Simulation summary

Formula & Symmetry & System & Theory & Remark & Result & lab value \\
\hline
monoclinic Ni$_{8}$As$_{2}$P & C2/m & (001) biaxial strain, ε$_{∥}$ = +1.6%, ε$_{⊥}$ = 0 & PBEsol & - & DOS near E$_{F}$ (about ±0.4 eV) 0.604 states/eV per atom; strain energy E$_{s}$ 7.701 meV per atom; half-trace of the in-plane stress tensor (compression negative) 6.533 GPa & - \\
orthorhombic Al$_{3}$B$_{4}$P$_{5}$As$_{2}$ & Imm2 & - & r2SCAN & - & lattice parameter a 3.489 Å; lattice constant b 3.501 Å; c-axis length 36.07 Å; ρ 3.233 g/cc; average nearest-neighbor distance 2.150 Å & - \\
hexagonal TiC (titanium carbide) & P6$_{3}$/mmc & - & PBEsol & - & theoretical energy band gap 0.00 eV & - \\
monoclinic ordered GaTe$_{0.5}$Se$_{0.25}$S$_{0.25}$ & Pm & uniaxial strain ∥ [010]: +2% & HSE06+D3 & doubtful: the cells may differ in a second way, such as a distortion that only some of them made, so their differences needn't come from the stated change & theoretical minimum vertical band gap 1.035 eV & - \\
CrB & P63/mmc & - & LDA & - & formation enthalpy 0.07 eV atom⁻¹ & CrB (orthorhombic, Cmcm): formation enthalpy -75.4 kJ/mol \\
trigonal HfGeSi$_{2}$O$_{8}$ & P3 & -0.8% (0001) biaxial strain & r2SCAN & - & CBM effective mass 0.61 m₀ & - \\
hexagonal BaCaNH & P6$_{3}$mc & uniaxial strain ∥ [0001]: -1.2% & r2SCAN & - & m$_{h}$* (harmonic average over directions) 1.918 m₀; strain energy E$_{s}$ 0.726 meV per atom; applied uniaxial stress (σ > 0 for tension) -0.889 GPa & - \\
orthorhombic Co$_{2}$NiCuAl$_{4}$ & Amm2 & - & PBEsol & - & elastic-constant Debye temperature T$_{D}$ 536.8 K & - \\
hexagonal Ni$_{3}$PdInBi & P-6m2 & - & LDA & - & DOS near E$_{F}$ (about ±0.2 eV) 0.704 states/eV per atom & - \\
monoclinic CuBS$_{2}$ & P2$_{1}$ & - & r2SCAN & - & theoretical energy band gap 1.24 eV & CuBS2 (I-42d): optical gap 3.61 eV (at an unstated temperature, by diffuse reflectance, on a powder) \\
orthorhombic Co$_{4}$Ni & Immm & (100) biaxial strain, ε$_{∥}$ = +2%, ε$_{⊥}$ = 0 & PBEsol & - & average nearest-neighbor distance 2.436 Å; shortest Ni–neighbor distance in the first coordination shell 2.436 Å; first-shell Ni bond distance (max.) 2.498 Å & - \\
hexagonal Ba$_{4}$Pt$_{2}$AuZn & P-6m2 & - & r2SCAN & - & formation enthalpy -0.65 eV atom⁻¹ & - \\
orthorhombic TaNb$_{2}$W$_{5}$ & Cmcm & - & r2SCAN & - & DOS near E$_{F}$ (about ±0.4 eV) 0.517 states/eV per atom; ΔE vs. I4/mmm order -6.773 meV per atom & - \\
cubic SrVO$_{3}$ & Pm-3m & +6.75% shear, axes [110] and [001] & revTPSS & doubtful: the k-mesh, or the interpolation on it, may be too coarse & spin polarization near E$_{F}$ 20.16 %; maximum local spin moment 0.354 μB & - \\
orthorhombic BeSiAs$_{2}$ & Amm2 & - & r2SCAN & - & bulk modulus K 81 GPa & - \\
AgAlS2 & Amm2 & - & PBEsol & - & average volume per atom 20.9 Å^3/atom & AgAlS2 (P3m1): volume 18.14 Å³/atom (diffraction) \\
rhombohedral GdTlS$_{2}$ & R-3m & - & r2SCAN & - & G$_{Hill}$ 27.45 GPa; E$_{VRH}$ 69.07 GPa; elastic constant C$_{11}$ 88.73 GPa; elastic constant C$_{12}$ 24.76 GPa; elastic constant C$_{13}$ 29.94 GPa; elastic constant C$_{33}$ 81.81 GPa & - \\
tetragonal Ag$_{3}$Ni & P4/mmm & - & r2SCAN & - & average volume per atom 15.5 Å^3/atom & - \\
tetragonal Zr$_{2}$IrCo & P4/mmm & - & PBEsol & - & DOS near E$_{F}$ (about ±0.2 eV) 0.907 states/eV per atom; average Fermi velocity 4.164 10⁵ m/s; spin polarization near E$_{F}$ 0.23 %; maximum local spin moment 1.109 μB; orbital moment of the most magnetic element 0.064 μB & - \\
W5AlN6 & P3m1 & - & HSE06 & - & theoretical energy band gap 0.00 eV & - \\
trigonal MnCo$_{3}$Ga$_{2}$ & P-3m1 & at a pressure of 6 GPa & MACE-MPA-0 (machine-learned potential) & - & average volume per atom 11.5 Å^3/atom & - \\
orthorhombic Zr$_{2}$CoNi$_{3}$Ge$_{3}$ & Amm2 & -1% (001) biaxial strain & PET-OMat-S (machine-learned potential) & - & strain energy E$_{s}$ 2.691 meV per atom; half-trace of the in-plane stress tensor (compression negative) -2.984 GPa & - \\
trigonal ordered Ga$_{0.875}$Al$_{0.125}$Te$_{0.25}$Se$_{0.75}$ & P3m1 & uniaxially strained by +2% along [1-100], zero transverse strain & HSE06+D3(BJ) & - & theoretical minimum vertical band gap 1.413 eV & - \\
YI3O9 & P21/c & - & PBEsol & - & elastic-constant Debye temperature T$_{D}$ 292.1 K & - \\